Simulation summary

Within LDA, monoclinic Ga₂Se₂Te (space group Cm, monoclinic) is found to have a volume per atom of 25.4 Å³ per atom. Experiment gives Ga2Se2Te (I41md) a volume of 28.26 Å³/atom (diffraction).
Within r²SCAN, monoclinic BeBrI₃Na₂ (space group Cm, monoclinic) is found to have a volume per atom of 35.5 Å³ per atom.
tetragonal SSe₂Sn₅Te₂ (space group I4mm, tetragonal) was studied in r²SCAN, where its volume per atom equals 29.5 Å³ per atom.
Within r²SCAN, rhombohedral F₂HTl (space group R-3m, rhombohedral) is found to have a volume per atom of 19.4 Å³ per atom.
Within HSE06, VPt (space group P4/mmm) (+1% uniaxial strain along [001]) is found to have a volume per atom of 13.9 Å³ per atom. In the lab, unstrained VPt (P4/mmm) shows a volume of 14.08 Å³/atom (diffraction).
monoclinic ordered CdAs₀.₂₅P₁.₇₅ (space group P2, monoclinic) was studied in AM05, where its volume per atom equals 22.0 Å³ per atom.
Within WC, orthorhombic AuBr₃Cs₂Rb₂ (space group Cmmm, orthorhombic) is found to have a volume per atom of 41.8 Å³ per atom.
Within r²SCAN, cubic Ge₄Pd₃PtTi₄ (space group P-43m, cubic) is found to have a volume per atom of 17.3 Å³ per atom.